Formula & Symmetry & System & observed & Functional & Remark & Result \\
\hline
Fe₃Si & I4/mmm & - & Fe3Si (Fm-3m): volume 11.24 Å³/atom (diffraction) & HSE12s & doubtful: it relaxed to a cell whose proportions differ from the given one's by over 8% & volume 12.6 Å3/atom \\
B₇NSb₆ & I-4m2 & - & - & DFT-LDA & doubtful: it includes the strain energy of another functional's geometry & heat of formation 0.55 eV atom⁻¹ \\
AgSbF₆ & R-3 & - & - & GW (G₀W₀@r2SCAN) & - & calculated energy band gap 5.06 eV \\
BaSr4N2S2 & C2/m & - & - & DD-RSH-CAM & - & calculated energy band gap 2.13 eV \\
Mg₅Cu & P-62m & - & - & PET-OMAD-S (machine-learned potential) & - & volume 19.5 Å3/atom \\
ordered Mg₀.₅Zn₀.₅GeAs₂ & I-4 & - & - & LAK & - & CBM effective mass 0.08 m_e \\
MgHg₂Zn₃S₆ & P3m1 & P = 1.5 GPa & - & r2SCAN meta-GGA & - & calculated energy band gap 1.28 eV \\
27R-SiC & - & uniaxial strain ∥ [1-100]: -3% & - & r2SCAN meta-GGA & - & energy relative to the unstrained structure 14.90 meV per atom; uniaxial tensile stress (negative in compression) -15.46 GPa \\